Computed values

| Crystal | Space group | Case | Theory | Mean atomic volume [Å³ per atom] | experiment |
|---|---|---|---|---|---|
| hexagonal close-packed zinc | - | - | PET-OMat-S (machine-learned potential) | 15.1 | volume 15.21 Å³/atom (diffraction) |
| Zr3CN2 | C2/m | - | r2SCAN | 12.4 | - |
| lutetium monosulfide | No. 186 | - | PET-OMAD-S (machine-learned potential) | 25.0 | LuS (Fm-3m): volume 19.12 Å³/atom (diffraction) |
| CuAl3 | No. 123 | - | PBE | 15.1 | - |
| LaYAl2O6 | P4/mmm | +3% biaxial strain in the (001) plane | PW91 | 11.1 | - |
| Fe2CoPd2Ni3 | No. 25 | - | EAM (force field) | 12.2 | - |
| LiIn | No. 166 | - | LDA | 19.8 | LiIn (Fd-3m): volume 19.53 Å³/atom (diffraction) |
| AgTe3 | No. 229 | +0.75% uniaxial deformation along [111] | MACE-MPA-0 (machine-learned potential) | 29.0 | unstrained AgTe3 (R3m): volume 28.44 Å³/atom (diffraction) |
| ordered Ga0.5Al0.5Sb | No. 156 | - | MS2 | 28.9 | - |
| Ni2Cu3 | I4/mmm | +2% uniaxial strain along [110] | PET-OMAD-S (machine-learned potential) | 10.9 | - |
| lithium metatitanate | No. 15 | - | PBEsol | 8.5 | - |
| ordered Hg0.5Zn0.5S0.5Se0.5 | No. 25 | - | r2SCAN | 24.2 | - |
| Li6Hf2O7 | No. 15 | - | PET-OMat-S (machine-learned potential) | 10.4 | - |
| ordered GaP0.6As0.4 | No. 160 | - | GFN1-xTB (tight binding) | 23.1 | - |
| trigonal selenium | - | - | r2SCAN+D3(BJ) | 26.6 | volume 27.10 Å³/atom (diffraction) |
| yttrium orthoaluminate | No. 167 | +0.5% isotropic strain within the (0001) plane | MACE-MPA-0 (machine-learned potential) | 10.5 | unstrained YAlO3 (P63/mmc): volume 12.34 Å³/atom (diffraction) |
| CoNi2Si6 | P-3m1 | - | PBEsol | 12.7 | - |
| t-hafnia | - | - | PBE | 11.3 | HfO2 (P21/c): volume 11.53 Å³/atom (diffraction) |
| 2H-silicon carbide | No. 186 | - | MACE-MPA-0+D3(BJ) (machine-learned potential) | 10.4 | volume 10.34 Å³/atom (diffraction) |
| Ge2Si | No. 31 | -3% uniaxial deformation along [001] | MACE-MPA-0 (machine-learned potential) | 22.0 | - |
| WReSe3Te | P3m1 | at 6 GPa | rev-vdW-DF2 | 19.7 | - |
| ordered Ga0.75Al0.25 | No. 123 | - | PBE | 18.1 | - |
| Al3P2As | No. 156 | - | PBE | 21.7 | - |
| GeSi2O6 | No. 21 | - | vdW-DF-cx | 14.7 | - |
| Nb4VN5 | No. 166 | - | LDA | 9.9 | - |
| 3R-MoSSe | No. 160 | - | PBE+D3(BJ) | 18.3 | - |
| Si2CGe | P3m1 | - | GFN1-xTB (tight binding) | 16.6 | - |
| GaInSb2 | C2/m | - | SevenNet-0 (machine-learned potential) | 26.3 | - |
| MnFeNi2P2 | Pmn21 | +1% uniaxial strain along [100] | PBE | 11.2 | - |
| BaPbNb2O6 | No. 123 | ordering with P4/mmm symmetry, 67% of pairs unlike | PBEsol | 13.3 | - |
| P2O3 | Fd-3m | - | rev-vdW-DF2 | 16.6 | P2O3 (P21/m): volume 16.60 Å³/atom (diffraction) |
| Fe3CoPtNi | No. 156 | - | EAM (force field) | 11.5 | - |